Formula & Symmetry & System & Functional & Remark & Result & experimental value \\
\hline
AlVO$_{3}$ & C2/m & up-up-down spin configuration & DFT (PBEsol) & - & nearest-neighbor distance averaged over all atoms 1.875 Å & - \\
KLa$_{2}$MnO$_{5}$ & Immm & spin spiral, turn angle 120° & AM05 & - & N(E) within ~0.4 eV of E$_{F}$ 0.243 states/eV per atom; max. atomic spin moment m$_{s}$ 3.491 Bohr magnetons; energy relative to the ferromagnetically initialized state 93.07 meV per Mn atom & - \\
Ag$_{2}$HgPbSe$_{4}$ & Pmn2$_{1}$ & - & DFT (PBEsol) & - & cell volume per atom 28.1 A^3/atom & - \\
Sc$_{8}$Fe$_{3}$RuPd$_{4}$ & I4/mmm & +1% strain applied along the [001] axis & DFT (r2SCAN) & - & mean transverse strain ε$_{trans}$ -0.252 % & - \\
Mg2Hg3S5 & I-4m2 & - & DFT (PBEsol) & - & cell volume per atom 24.2 A^3/atom & - \\
Ga$_{4}$NP$_{3}$ & P3m1 & 6 GPa & hybrid DFT (HSE06) & - & computed band gap E$_{g}$ 0.17 eV & - \\
ZrRuCoAl & F$\bar{4}$3m & - & hybrid DFT (HSE06) & doubtful & computed lowest direct bandgap 0.726 eV & - \\
Rb$_{2}$FeF$_{5}$ & P4/mmm & +3% strain applied along the [001] axis & DD-r2SCANH & - & max. atomic spin moment m$_{s}$ 4.471 Bohr magnetons & unstrained Rb2FeF5 (Pnma): ordered moment 3.5 μB (for Fe, 0 K, neutron diffraction) \\
GdO$_{2}$ & C2/m & - & SevenNet-l3i5 (machine-learned potential) & - & cell volume per atom 13.8 A^3/atom & - \\
CsMg$_{2}$Cd$_{2}$As$_{3}$ & Pmmm & - & PET-MAD-S 1.6 (machine-learned potential) & - & cell volume per atom 27.3 A^3/atom & - \\
Zn2CdTe3 & Cmc21 & - & DFT (r2SCAN) & - & electron effective mass m* 0.11 m_0 & - \\
C$_{16}$H$_{22}$Br$_{6}$F$_{2}$N$_{2}$Sn & P$\bar{1}$ & - & BEEF-vdW & - & cell volume per atom 13.7 A^3/atom & volume 12.91 Å³/atom (296 K, diffraction) \\
ordered SnSe$_{0.25}$S$_{0.75}$ & Pm & -1.2% (010) biaxial strain & hybrid DFT (HSE06) & - & cell volume per atom 25.1 A^3/atom & - \\
Pd$_{2}$Pt$_{2}$Ni$_{7}$ & C2/m & - & PET-OMat-S (machine-learned potential) & - & cell volume per atom 12.6 A^3/atom & - \\
Cs$_{4}$RbCuSb$_{2}$ & R$\bar{3}$m & +2% strain along the [1$\bar{1}$00] axis, no transverse cell relaxation & B3LYP & - & computed band gap E$_{g}$ 1.49 eV & - \\
ZrWCoSi2 & I-4m2 & - & DFT (LDA) & - & net magnetic moment μ 0.20 μ_B/atom & - \\